First-principles data

Calculations on As2C7Zr8 (P-3m1, trigonal) with r²SCAN yield an average volume per atom of 15 Å³/atom.
Calculations on CsTi28B32O8N8 (P-6m2) with r2SCAN+rVV10 yield a formation energy of -1.6 eV/atom.
With r²SCAN, we obtain for B2Nb2Os (P4/mnc, tetragonal) a G of 168 GPa and a Young's modulus of 425 GPa.
Calculations on α-iron sesquioxide with r²SCAN yield a bulk modulus B0 of 211 GPa. Experiment gives it a bulk modulus of 228 GPa (hematite, isothermal, pressure derivative assumed 4, XRD).
Calculations on Gd8O19Si4 (P2_1, monoclinic) with r²SCAN yield a mass per unit volume of 6.79 g/cm^3, an E_compound − E_competing phases of 33 meV/atom and an energy of cohesion of 6.87 eV/atom.
With r²SCAN, we obtain for AgCu4O8Pt3 (P2/m, monoclinic) an average volume per atom of 12 Å³/atom.
With r2SCAN+rVV10, we obtain for IMg12SbTe10 (P-42m, tetragonal) a G of 12 GPa and a Young's modulus of 34 GPa.
Calculations on HgO4Os (Cmmm, orthorhombic) with r²SCAN yield a bulk modulus B0 of 107 GPa.
Calculations on Sc4HfSiO4(AsO4)4 (I41/a) with r²SCAN yield a net magnetic moment μ of 0.0 Bohr magnetons per atom.
With r²SCAN, we obtain for Au2Bi3Na3Ni (P-62m, hexagonal) a bulk modulus B0 of 47 GPa.
With r2SCAN+U, we obtain for sodium cobalt orthosilicate (Pc, monoclinic) a bulk modulus B0 of 83 GPa.
Calculations on Ti2Ta2O9 (C2/c) with HSE06 yield a calculated minimum vertical gap between the valence and conduction bands of 3.94 eV.
Calculations on F20Ga9H10O10Tl (P-1, triclinic) with r²SCAN yield a formation energy of -2.2 eV/atom.
With r²SCAN, we obtain for BeCu8Lu7Pt16 (I4/mmm, tetragonal) an average volume per atom of 16 Å³/atom.
Calculations on substitutional N on the O site (N_O) in KO3RbSe (P-3m1, trigonal) with the study of a defect (r2SCAN, against HSE06's band edges) yield a defect capture barrier Eb (classical) of 1.64 eV, a photon energy at the acceptor emission maximum of 2.22 eV and a ΔHf of the defect at EF = E_VBM + Eg/2 in its most favorable growth limit of 3.71 eV.
With r²SCAN, we obtain for the Be3Ir(10-10) surface (P6_3/mmc, hexagonal) a surface energy γ of 1.6 J/m^2.
With r²SCAN, we obtain for Lu2MgO4 (Fd-3m, cubic) a net magnetic moment μ of 0.0 Bohr magnetons per atom.
Calculations on B4BaHN5 (P2_1/c, monoclinic) with r²SCAN yield a formation energy of -1.2 eV/atom.
Calculations on cubic antiperovskite BiNSr3 with HSE06 yield a calculated E_gap of 0.9 eV. In the lab, it shows a band gap of 0.89 eV (powder, diffuse reflectance).
Calculations on the Bi2O5S(11-1) surface (P1, triclinic) with r2SCAN+rVV10 (remark: a learned potential puts a cut that couldn't be used 0.10 J/m² lower; the crystal distorts in a learned potential) yield a depth of the conduction band minimum below the vacuum level in semilocal DFT of 4.35 eV and a semilocal IP of 6.79 eV.
With optB86b-vdW, we obtain for Cl3GaLiNb2Se4 (R3, rhombohedral) an exfoliation energy of 12.4 meV/Å².
Calculations on As2HoNi4 (P4_2/mnm, tetragonal) with r²SCAN yield a bulk modulus B0 of 164 GPa.
With HSE06, we obtain for Hg2OCl2 (P-1) a calculated E_gap of 2.7 eV.
Calculations on a neutral vacant vanadium site (Va_V) in Mg3O4V (P2/c, monoclinic) (vanadium chemical potential at its upper limit) with r2SCAN+U yield a formation energy of 1.2 eV.